Simulation summary

SCAN run on trilithium arsenide (P63/mmc) finished: atomic volume = 16.0 A^3/atom; vs experiment: volume = 16.27 Å³/atom (diffraction)
PBE+D3(BJ) run on WMoS2Se2 (P-6m2) finished: a = 3.211 angstrom, length of lattice vector c = 12.45 angstrom, ρ_calc = 7.495 g cm⁻³, mean nearest-neighbour distance = 2.468 angstrom, minimum first-shell coordination distance d_min of Se = 2.515 angstrom, longest Se bond length in the first coordination shell = 2.515 angstrom
PET-OMat-S (machine-learned potential) run on Zr2VC (P63/mmc) finished: atomic volume = 16.3 A^3/atom
PET-OMat-S (machine-learned potential) run on AlAgTe2 (P-421m) (remark: without LO-TO splitting) finished: highest-frequency Γ mode without LO–TO splitting = 279 1/cm